| Crystal | Space group | System | Functional | Remark | Mean atomic volume [Å³/atom] | experiment |
|---|---|---|---|---|---|---|
| Y$_2$PF$_3$ | Cmmm | - | GGA-PBEsol | - | 23.3 | - |
| Ga$_2$InAl$_5$Sb$_2$As$_6$ | Pm | - | PBE+rVV10L | - | 25.5 | - |
| ordered In$_{0.75}$Al$_{0.25}$N | P3m1 | - | GGA-PBEsol | - | 14.2 | - |
| Pb$_3$C$_2$Ge | Cmc2$_1$ | P = 8 GPa | GGA-PBEsol | - | 19.7 | - |
| Hf$_2$SrBaO$_6$ | Cmmm | - | r²SCAN | - | 14.2 | - |
| ordered W$_{0.5}$Mo$_{0.5}$Co$_3$ | P$\bar{6}$m2 | +1% biaxial strain parallel to (0001) | GGA-PBEsol | - | 11.3 | - |
| yttrium oxide | P$\bar{4}$2$_1$c | - | r²SCAN | - | 17.8 | Y2O3 (Ia-3): volume = 14.90 Å³/atom (295 K, diffraction) |
| SiGeP$_2$O | P2$_1$ | +0.5% biaxial strain parallel to (010) | GGA-PBEsol | - | 18.7 | - |
| AlInCoRu | P4mm | - | GGA-PBE | - | 14.4 | - |
| 2H-copper indium oxide | - | - | PET-OMat-S (machine-learned potential) | - | 14.2 | CuInO2 (R-3m): volume = 13.60 Å³/atom (diffraction) |
| GaIn$_2$As$_3$ | I$\bar{4}$m2 | -1.2% biaxial strain parallel to (001) | GGA-PBEsol | - | 26.0 | - |
| MoWS$_2$Te$_2$ | P3m1 | -3% biaxial strain parallel to (0001) | PET-OMAD-S+D3(BJ) (machine-learned potential) | - | 18.6 | - |
| GeSi2N4 | Pm | -1.5% uniaxial strain along [010] | GGA-PBEsol | - | 11.0 | - |
| zinc-blende iron mononitride | F$\bar{4}$3m | P = 3 GPa | r²SCAN | doubtful | 9.2 | FeN (F-43m) at ambient pressure: volume = 9.99 Å³/atom (diffraction) |
| Al$_2$InSc$_3$N$_6$ | Cm | -1.5% biaxial strain parallel to (001) | GGA-PBEsol | - | 10.2 | - |
| HfTiO2 | R-3m | at 15 GPa | GGA-PBEsol | - | 9.9 | - |
| LaTaO4 | P-4m2 | - | GGA-PBE | - | 12.8 | LaTaO4 (Cmc21): volume = 13.70 Å³/atom (diffraction) |
| TaGaPb$_2$N$_4$ | P4mm | P = 6 GPa | GGA-PBEsol | - | 14.0 | - |
| Al$_4$CoRhMo$_2$ | R$\bar{3}$m | P = 12 GPa | CHGNet 0.3.0 (machine-learned potential) | - | 13.2 | - |
| ordered MgS$_{0.25}$Se$_{0.75}$ | Pm | - | GGA-PBEsol | - | 25.2 | - |
| ordered Ge$_{0.5}$Si$_{0.5}$O$_2$ | Pmn2$_1$ | - | rigid-ion Morse (force field) | - | 8.9 | - |
| ZrMg$_2$O$_4$ | Imma | +1% [010] uniaxial strain | GGA-PBEsol | - | 11.8 | - |
| CoMn$_2$Sm$_2$Si$_5$ | Ibam | - | GGA-PBE | - | 15.7 | - |
| Sn4S5Se2Te | Cm | +0.75% biaxial strain in the (001) plane | GGA-PBEsol | - | 25.5 | - |
| PtSnTe$_4$ | P2/m | -3% biaxial strain parallel to (010) | rev-vdW-DF2 | - | 26.8 | - |
| tantalum nitride | P6$_3$/mmc | - | optB86b-vdW | - | 10.6 | volume = 9.89 Å³/atom (diffraction) |
| Ni$_4$FeYSe$_8$ | F$\bar{4}$3m | P = 1.5 GPa | GGA-PBE | - | 20.3 | - |
| SnFePb$_2$O$_6$ | P4/mmm | - | GGA-PBEsol | - | 12.4 | - |
| Al$_2$GaSb$_3$ | P3m1 | +1.2% [0001] uniaxial strain | GGA-PBE | - | 30.4 | - |
| carbon | Fd$\bar{3}$m | - | r²SCAN | - | 5.6 | volume = 5.67 Å³/atom (313 K, diffraction) |
| AgBiO2 | R-3m | - | revPBE+D3(BJ) | - | 15.3 | - |
| V$_2$LaLiO$_7$ | I$\bar{4}$m2 | +3% [110] uniaxial strain | PBEsol+U | - | 11.7 | - |